| Crystal | Space group | Case | lab value | Functional | Remark | Result |
|---|---|---|---|---|---|---|
| NaMgAs | P4/nmm | -0.75% uniaxial strain along [001] | unstrained NaMgAs (P4/nmm): volume = 23.26 Å³/atom (diffraction) | PET-MAD-S 1.6 (machine-learned potential) | - | atomic volume 22.6 Å3/atom |
| TlYS2 | R-3m | - | - | DFT-PBE | - | hole effective mass (harmonic mean over directions) 0.347 m₀ |
| GeSi4C5 | Cm | - | - | GFN1-xTB (tight binding) | - | calculated Eg^dir 2.568 eV |
| Hf8C3N3 | Cm | Cm order with 67% unlike pairs | - | MS2 | doubtful: it includes the strain energy of another functional's geometry | ΔE relative to the C2/m ordered structure (33% unlike pairs) -19.38 meV per atom |
| Fe3Co | Cmmm | +1.6% uniaxial strain along [100] | - | MEAM (force field) | - | atomic volume 11.6 Å3/atom |
| Ge4NF4Cl | - | sheet | - | DFT-PBEsol | doubtful | CBM depth below vacuum 2.30 eV |
| SnSiC2 | P6_3mc | uniaxial [0001] strain of -0.5% | - | DFT-PBE | - | calculated band gap Eg 1.16 eV |
| PdSe2 | Pa-3 | -1.5% biaxial strain in the (010) plane | - | vdW-DF-cx | - | average DOS within approximately ±0.4 eV of the Fermi level 0.546 states/eV per atom |
| Ba3RuMn2O9 | Cm | - | - | DFT-r2SCAN | - | largest on-site spin moment 3.550 μ_B |
| GeGaSb3Te7 | P3m1 | - | - | DFT (LDA) | doubtful: it includes the strain energy of another functional's geometry | ΔHf -0.10 eV atom⁻¹ |
| LiAgClBr | P4/mmm | -1.2% (100) biaxial strain | - | DFT-PBE | - | ΔE vs. the undeformed cell 1.208 meV per atom; average in-plane normal stress (+ tensile, − compressive) -0.618 GPa |
| Li2PbNAs | P4/mmm | +1% (001) biaxial strain | - | optB88-vdW | - | average DOS within approximately ±0.2 eV of the Fermi level 0.668 states/eV per atom; ΔE vs. the undeformed cell 1.468 meV per atom; average in-plane normal stress (+ tensile, − compressive) 1.352 GPa |
| VOS | Cmmm | - | - | DFT-PBE | - | atomic volume 13.4 Å3/atom |
| AlB3N4 | Imm2 | - | - | DFT (LDA) | - | calculated band gap Eg 2.26 eV |
| SnGe2SeTe2 | P3m1 | (0001) biaxial strain, ε∥ = +1.5%, ε⊥ = 0 | - | HSE06@PBE | - | calculated Eg^dir 0.587 eV |
| HfO2 | P4_2/nmc | uniaxial [001] strain of +2%, laterally clamped | - | PET-OMat-S (machine-learned potential) | - | ΔE vs. the undeformed cell 3.569 meV per atom; uniaxial tensile stress (negative in compression) 4.833 GPa |